Compound; Symmetry; System; Method; Result; expt.
8H-ZnS; P6₃mc; -1.5% uniaxial strain along [0001]; DFT-PBE; "a-axis length 3.860 Å; cell parameter along the c axis 24.77 Å; theoretical density 4.051 g/cm^3; mean NN distance 2.342 Å; shortest center-to-vertex distance in the S coordination polyhedron 2.341 Å; d_max from S to its first coordination shell 2.354 Å"; "unstrained ZnS (8H, P63mc): a = 3.82, c = 24.96 Å; unstrained ZnS (wurtzite, P63mc): density = 4 g/cm³ (specific gravity)"
rhombohedral AuMnC₂O₆; R-3; at 5 GPa; DFT (LDA); "a-axis length 4.736 Å; cell parameter along the c axis 15.06 Å; theoretical density 6.335 g/cm^3; mean NN distance 1.460 Å; shortest center-to-vertex distance in the O coordination polyhedron 1.286 Å; d_max from O to its first coordination shell 1.286 Å"; -
trigonal TaNbN₂; P3m1; at 10 GPa; DFT-r2SCAN; "a-axis length 3.102 Å; cell parameter along the c axis 18.10 Å; theoretical density 9.974 g/cm^3; mean NN distance 1.952 Å"; -
rhombohedral Sn₂AsI; R-3m; at 3 GPa; DFT (LDA); "a-axis length 4.150 Å; cell parameter along the c axis 21.81 Å; theoretical density 6.728 g/cm^3; mean NN distance 2.916 Å; shortest center-to-vertex distance in the Sn coordination polyhedron 2.811 Å; d_max from Sn to its first coordination shell 2.811 Å"; -
Ca3Zn4As4; Immm; -; DFT-PBEsol; "a-axis length 3.998 Å; cell length b 8.202 Å; cell parameter along the c axis 13.37 Å; theoretical density 5.161 g/cm^3; mean NN distance 2.654 Å; shortest center-to-vertex distance in the As coordination polyhedron 2.496 Å"; -
tetragonal SrSnTi₂Se₆; P4/mmm; -; DFT-PBE; "a-axis length 5.008 Å; cell parameter along the c axis 10.00 Å; theoretical density 5.136 g/cm^3; mean NN distance 2.705 Å; shortest center-to-vertex distance in the Sr coordination polyhedron 3.541 Å; d_max from Sr to its first coordination shell 3.585 Å"; -
tetragonal YTaO₄; P-4m2; -; DFT-PBE; "a-axis length 3.585 Å; cell parameter along the c axis 5.435 Å; theoretical density 7.938 g/cm^3; mean NN distance 2.100 Å; shortest center-to-vertex distance in the Ta coordination polyhedron 2.021 Å; d_max from Ta to its first coordination shell 2.021 Å"; YTaO4 (phase not stated): density = 7.5 g/cm³ (Nb-activated phosphor)
rhombohedral AgAuReCl₆; R3; -; rev-vdW-DF2; "a-axis length 6.467 Å; cell parameter along the c axis 17.05 Å; theoretical density 5.676 g/cm^3; mean NN distance 2.401 Å"; -
Ga2NBr; R3m; at 1 GPa; DFT-PBEsol; "a-axis length 3.271 Å; cell parameter along the c axis 24.28 Å; theoretical density 5.169 g/cm^3; mean NN distance 2.271 Å; average distance from the Ga site to its first coordination shell 2.935 Å"; -
Sr2SnPbO6; P4/mmm; at 4 GPa; DFT-PBE; "a-axis length 4.153 Å; cell parameter along the c axis 8.318 Å; theoretical density 6.912 g/cm^3; mean NN distance 2.221 Å; shortest center-to-vertex distance in the Sr coordination polyhedron 2.892 Å; d_max from Sr to its first coordination shell 2.986 Å"; -
hexagonal TaPbSe₂; P-6m2; -2% uniaxial strain along [11-20]; DFT (LDA); "a-axis length 3.396 Å; cell parameter along the c axis 9.308 Å; theoretical density 9.886 g/cm^3; mean NN distance 2.665 Å; shortest center-to-vertex distance in the Ta coordination polyhedron 2.557 Å; d_max from Ta to its first coordination shell 2.572 Å"; unstrained TaPbSe2 (P-6m2): a = 3.44, c = 9.35 Å (diffraction)
tetragonal SrRuO₃; I4/mcm; +1.2% uniaxial strain along [110]; DFT (LDA); "a-axis length 5.492 Å; cell parameter along the c axis 7.697 Å; theoretical density 6.771 g/cm^3; mean NN distance 2.057 Å; shortest center-to-vertex distance in the O coordination polyhedron 1.924 Å; d_max from O to its first coordination shell 1.985 Å"; unstrained SrRuO3 (orthorhombic perovskite, Pnma): density = 6518 kg/m³
tetragonal GeBiInTe₄; I-4m2; at 2 GPa; DFT-PBE; "a-axis length 6.090 Å; cell parameter along the c axis 11.85 Å; theoretical density 6.855 g/cm^3; mean NN distance 2.918 Å; shortest center-to-vertex distance in the In coordination polyhedron 2.942 Å; d_max from In to its first coordination shell 3.047 Å"; -
cubic Cd₃In; Pm-3m; -; DFT-PBE; "a-axis length 4.576 Å; theoretical density 7.836 g/cm^3; mean NN distance 3.235 Å"; -
orthorhombic SnSiO₄; Cmmm; +2% biaxial strain in the (001) plane; DFT-PBEsol; "a-axis length 6.400 Å; cell length b 6.564 Å; cell parameter along the c axis 2.920 Å; theoretical density 5.707 g/cm^3; mean NN distance 1.857 Å; shortest center-to-vertex distance in the Si coordination polyhedron 1.800 Å"; -
KBiO2; R-3m; at 5 GPa; DFT-r2SCAN; "a-axis length 3.536 Å; cell parameter along the c axis 18.22 Å; theoretical density 7.072 g/cm^3; mean NN distance 2.479 Å; shortest center-to-vertex distance in the K coordination polyhedron 2.699 Å; d_max from K to its first coordination shell 2.699 Å"; -